Simulation summary

r2SCAN+rVV10 gives hexagonal Ba5Bi3 in P6_3/mcm, hexagonal an E_f of -1.2 eV atom⁻¹. DFT (r2SCAN) predicts that NbGeH in P-6m2 has a bulk modulus B of 167 GPa. DFT (r2SCAN) gives Mg2ZnO3 in Immm a calculated Eg^dir of 4.38 eV. isotropic Eliashberg theory in r2SCAN predicts that Ti2TaAlC2 in P63/mmc has an isotropic Migdal–Eliashberg critical temperature of 0.0 K. DFT (r2SCAN) gives the (201) surface of Zr8C2N3 in C2/m a γ_surf of 2.2 J m⁻². r2SCAN+rVV10 predicts that Ca4Bi3 in I-43d has an αV/3 at room temperature (r2SCAN, full QHA) of 19.7 ×10⁻⁶ K⁻¹, a proportion of the positive part of the thermal expansion coefficient α at room temperature cancelled by phonons with Grüneisen parameter γ < 0, from r2SCAN with van der Waals corrections of 0.00 % and an isochoric thermal pressure coefficient with all phonon modes fully excited from r2SCAN including dispersion interactions of 2.05 MPa/K. r2SCAN+rVV10 predicts that orthorhombic LiSi2P3 in Cmc2_1, orthorhombic has a volumetric mass density of 2.28 g cm⁻³, an energy above the convex hull of competing phases of -5 meV per atom and a crystal binding energy relative to isolated atoms of 4.02 eV atom⁻¹. DFT (r2SCAN) gives monoclinic HfGe2O6 in C2/c, monoclinic a bulk modulus B of 90 GPa. Ziman's formula (on r2SCAN's electron-phonon coupling, with PBEsol's spin-orbit correction) predicts that orthorhombic SrAuGa in Imm2, orthorhombic has a r2SCAN phonon-limited temperature coefficient of resistivity α at room temperature with any correction for spin-orbit coupling of 0.345 % per K. hybrid DFT (HSE06) predicts that monoclinic KSc(SO4)2 in C2/m, monoclinic has a calculated bandgap of 6.5 eV. DFT (r2SCAN) gives orthorhombic RaCaDy4O8 in Pmc2_1, orthorhombic an electronic contribution to the dielectric constant from r2SCAN of 4.00. G₀W₀@r2SCAN gives SbTe2 in P-3m1 a G0W0 band narrowing at the Fermi level (r2SCAN starting point) of 1 %, a G0W0 occupied bandwidth (r2SCAN starting point) of 5.46 eV and a Fermi-level renormalisation factor Z from single-shot GW on r²SCAN of 0.712. r2SCAN+rVV10 predicts that tetragonal Y5Bi4Se in I4/m, tetragonal has a transparency bandwidth above the lowest plasmon energy of 0.00 eV, a width of the photon-energy interval showing hyperbolic behaviour of 0.00 eV, a chroma C* of 2, a lightness index L* of 69, an a* value of -2 and a b* value of 1. r2SCAN+rVV10 gives a (01-12) slab of keithconnite (Pd20Te7) a work function φ of 4.8 eV. Experiment gives Co3Se4 (bornhardtite, Fd-3m) a density of 6.17 g/cm³. r2SCAN+rVV10 predicts that monoclinic Co3Se4 in C2/m, monoclinic has a volumetric mass density of 7.05 g cm⁻³, an energy above the convex hull of competing phases of 25 meV per atom, a crystal binding energy relative to isolated atoms of 4.00 eV atom⁻¹ and a N(EF) of 0.13 per eV per atom. HSE06+D3 predicts that CdGeO3 ilmenite has a calculated bandgap of 3.5 eV. r2SCAN, of the electrons alone, at long wavelengths gives rhombohedral BiAl(BO3)2 in R-3, rhombohedral a Δn of 0.108 and a real part of the refractive index of 1.978. DFT (PBEsol) predicts that Sc5SeS5 in C2/m has a 300 K nanowire resistivity for a square cross section 8 nm on a side of 33.0 μΩ cm. DFT (r2SCAN) predicts that cubic Sr3As4O12 in Im-3m, cubic has a volume per atom of 12 Å³/atom. r2SCAN+U predicts that triclinic Ca2Co3O8 in P-1, triclinic has a volume per atom of 11 Å³/atom. r2SCAN, with independent particles gives Tc2MnSi in Fm-3m a k_film(365 nm) of 3.63 and a refractive index n of the film at 365 nm of 2.96. hybrid DFT (HSE06) gives tetragonal NdBiO2Br2 in P4/nmm, tetragonal (remark: 4f levels left out) a calculated Eg^dir of 3.59 eV. r2SCAN+rVV10, with independent particles predicts that orthorhombic ScTe2 in Immm, orthorhombic has a k_film(248 nm) of 2.16 and a refractive index n of the film at 248 nm of 1.54. DFT (r2SCAN) gives K2NaTiOF5 in I4 an E_f of -3.3 eV atom⁻¹. hybrid DFT (HSE06) gives orthorhombic SiS in Cmcm, orthorhombic an E_f of -0.5 eV atom⁻¹. r2SCAN+rVV10 predicts that monoclinic Cu2ZnGeTe2S2 in C2, monoclinic has a r2SCAN Boltzmann-transport lattice thermal conductivity κl along the best-conducting direction at room temperature of 6.79 W/m·K. r2SCAN+rVV10 gives orthorhombic MgAl2SiN4 in Pmn2_1, orthorhombic a rigidity modulus of 122 GPa and a Young's modulus E of 305 GPa. the bands' velocities (r2SCAN, with PBEsol's spin-orbit correction) predicts that rhombohedral Ba2PtCu in R3m, rhombohedral has a r2SCAN plasma energy including any spin-orbit correction of 3.17 eV. DFT (r2SCAN) predicts that rhombohedral Zn3Al2O6 in R3m, rhombohedral has a rigidity modulus of 58 GPa and a Young's modulus E of 157 GPa. Experimentally, BaBPO5 (P3221) has a volume of 12.77 Å³/atom (diffraction). DFT (r2SCAN) predicts that BaBPO5 in P3221 has a volume per atom of 13 Å³/atom. Boltzmann equation in r2SCAN predicts that tetragonal SrMn2As2 in I4/mmm, tetragonal (remark: without scattering by spins) has a κph anisotropy ratio (max/min, 300 K, r2SCAN-BTE) of 2.21, a r2SCAN BTE phonon thermal conductivity κph in the direction of poorest heat conduction at room temperature of 1.82 W/m·K and a lattice thermal conductivity (κxx + κyy + κzz)/3 at room temperature in r2SCAN of 3.3 W/m·K. r2SCAN+rVV10 gives rhombohedral Bi4SeS2 in R-3m, rhombohedral a current spin polarization (I_maj − I_min)/(I_maj + I_min) of 0.00 %, a r.m.s. velocity on the Fermi surface of 4.18 10⁵ m/s, a lowest Drude plasma frequency in any crystal direction of 0.84 eV, a resistivity–mean free path product of 126.9 10⁻¹⁶ Ω m², a resistivity times electron mean free path along the axis where the product is smallest of 97.8 10⁻¹⁶ Ω m² and a ρ × λ (worst-case axis) of 314.1 10⁻¹⁶ Ω m².